First-principles data

Formula & Symmetry & System & Method & Remark & Result & experiment \\
\hline
orthorhombic HfSnO$_4$ & Cmmm & (100) surface, thickness t = 13.6 Å & DFT (PBE) & doubtful: it includes the strain energy of another functional's geometry & surface energy 0.85 J/m2 & - \\
orthorhombic Al$_3$As$_2$Sb & Imm2 & (010) surface, thickness t = 6.3 Å & DFT (PBE) & - & mean distance to the nearest neighbour 2.511 Å; distance between the film's outermost nuclei 4.627 Å; shortest distance between two atoms 2.475 Å & - \\
trigonal Sn$_2$SiGe$_3$ & P3m1 & P replacing Ge (next to 1 Si and 3 Sn), 1 in every 12 substituted & r2SCAN+SOC & - & density of states within about 0.4 eV of the Fermi level 0.146 states/eV per atom & - \\
orthorhombic ScVSn$_2$ & Pmn2$_1$ & - & r2SCAN meta-GGA & - & density of states within about 0.2 eV of the Fermi level 0.409 states/eV per atom; spin polarisation near the Fermi level -35.59 %; largest spin moment on one atom 1.796 μB & - \\
cubic Ca$_6$HfO$_8$ & Fm-3m & neutral interstitial O, periodic cell with 30 atoms & DFT (PBEsol) & - & largest shift of a host atom 1.260 Å & - \\
tetragonal TaAs & I4$_1$md & - & PET-OMat-S (machine-learned potential) & - & shear modulus (Hill average) 94.66 GPa; Young's modulus (Hill average) 240.6 GPa; Poisson's ratio (Hill average) 0.271; longitudinal speed of sound in a polycrystal 4.998 km/s; transverse speed of sound in a polycrystal 2.803 km/s; elastic Debye temperature 356.8 K & - \\
orthorhombic KNaBi$_2$Hf$_4$O$_{12}$ & Pmm2 & - & DFT (PBEsol) & - & volume 13.8 Å³/atom & - \\
Al2PAs & P3m1 & Ge substituting for Al (next to 3 As and 1 P), 1 in 18 & DFT (PBE) & - & substitution energy 1.74 eV & - \\
tetragonal Ge$_2$SiN$_4$ & I-42d & Al replacing Ge, 1 in every 8 substituted & DFT-LDA & - & calculated widest gap near the Fermi level 2.358 eV; calculated gap between filled and empty levels 0.000 eV & - \\
orthorhombic NaLiCr$_2$F$_8$ & Immm & Co replacing Cr, 1 in every 6 substituted & HSE06 hybrid DFT & - & calculated gap between filled and empty levels 1.580 eV; net spin moment of the cell 19 μB; largest spin moment on one atom 3.167 μB & - \\
orthorhombic Al$_3$InAs$_2$Sb$_2$ & Fmm2 & - & DFT (PBEsol) & - & density 4.516 g/cm³; mean distance to the nearest neighbour 2.548 Å; lattice constant a 8.478 Å; lattice constant b 8.513 Å; lattice constant c 12.01 Å; mean distance from In to its 4 nearest neighbours 2.716 Å & - \\
Pb$_2$Ge$_2$SSe$_2$Te & - & two-dimensional (2D) nanosheet & r2SCAN meta-GGA & doubtful: it includes the strain energy of another functional's geometry & energy of mixing from Pb4SSe2Te and Ge4SSe2Te as such sheets 55.15 meV/atom & - \\
orthorhombic TaMo & Cmmm & (100) surface, thickness t = 6.5 Å & DFT (PBE) & - & work function 3.91 eV & - \\
tetragonal BaSr$_3$Ca$_2$Mo$_2$O$_{12}$ & P-4m2 & - & TASK & doubtful: the result may have an error that comes from the set-up or the analysis & electron effective mass 1.05 m_e & - \\
1T-CrTe2 & P-3m1 & - & r2SCAN+rVV10 & - & magnetic moment 0.85 μB/atom & saturation moment per atom = 0.7 μB (magnetisation) \\
zinc blende AlAs & - & (110) surface, thickness t = 4.1 Å & r2SCAN+rVV10 & doubtful: it includes the strain energy of another functional's geometry & surface energy 0.79 J/m2 & - \\
Y2Ti2GeSi & P4mm & neutral Ti-on-Y antisite (next to 1 Ge, 4 Si and 4 Ti), 24-atom cell, from the pure elements & rev-vdW-DF2 & doubtful: it includes the strain energy of another functional's geometry & formation energy 0.42 eV & - \\
trigonal MoSeS & P-3m1 & neutral interstitial S, periodic cell with 36 atoms & HSE06@PBE & - & calculated widest gap near the Fermi level 0.782 eV; calculated gap between filled and empty levels 0.782 eV & MoSeS (P3m1): band gap = 1.96 eV (film, 1 layer, 13 K, scanning tunnelling spectroscopy) \\
thortveitite-type In$_2$Si$_2$O$_7$ & - & N replacing O (site 2 of 3), x_N = 14.3% & mBJ & doubtful & calculated widest gap near the Fermi level 3.487 eV & - \\
hexagonal WSTe & P-6m2 & neutral vacancy on the S sublattice, -1.2% biaxial (0001) strain, 24-atom supercell, elemental reference states & DFT-LDA & doubtful: it includes the strain energy of another functional's geometry & formation energy 4.43 eV & - \\
Ni2GeSi & P21 & - & DFT (PBE) & - & volume 12.4 Å³/atom & - \\
orthorhombic Al$_5$P$_3$As$_2$ & Imm2 & (100) surface, thickness t = 3.9 Å & DFT (PBEsol) & - & surface energy 0.75 J/m2 & - \\
tetragonal Sc$_2$PBr$_3$ & P4/mmm & neutral vacancy on the Sc sublattice, periodic cell with 24 atoms & DFT (PBE) & - & mean outward shift of the defect site's first shell of neighbours 0.069 Å; largest shift of a host atom 0.143 Å & - \\
tetragonal BiCuSeO & P4/nmm & Co replacing Cu, 1 in every 8 substituted & HSE06 hybrid DFT & doubtful & calculated widest gap near the Fermi level 0.508 eV & undoped BiCuSeO (tetragonal ZrSiCuAs-type, P4/nmm): band gap = 0.84 eV (powder, UV-Vis-NIR diffuse reflectance) \\
orthorhombic SnSiO$_4$ & C222$_1$ & (110) surface, thickness t = 5.1 Å & HSE06@PBE & - & calculated band gap 4.52 eV & - \\
orthorhombic PtPdGeSi & Pmn2$_1$ & (100) surface, thickness t = 3.6 Å & DFT (PBEsol) & doubtful: it includes the strain energy of another functional's geometry & surface energy 1.34 J/m2 & - \\
CoI2 & P-3m1 & sheet, 2 layers & DFT-LDA & - & magnetic moment 0.34 μB/atom & - \\
pyrite PdSe$_2$ & - & As replacing Se, x_As = 6.25% & DFT-LDA & - & lattice constant a 6.099 Å; mean distance from the doped site to its 4 nearest neighbours 2.495 Å; change in volume per atom -0.202 % & - \\
Ag & - & slab model of the (0001) surface, around 14 Å in thickness & PBE+rVV10L & - & calculated band gap 0.00 eV & - \\
ω-Zr & P6/mmm & (0001) surface, 8.3 Å film & DFT (PBEsol) & - & surface energy 2.21 J/m2 & Zr (α (hcp), P63/mmc): mean surface energy = 1.9 J/m² \\
monoclinic Fe$_2$Ni$_2$AuCu & Pm & Zn replacing Au, x_Zn = 25% & AM05 & - & density of states within about 0.4 eV of the Fermi level 0.881 states/eV per atom; spin polarisation near the Fermi level -55.25 %; net spin moment of the cell 25.87 μB; largest spin moment on one atom 2.641 μB & - \\
CdPb2Cl6 & P-31m & - & DFT-LDA & - & formation energy -1.42 eV/atom & - \\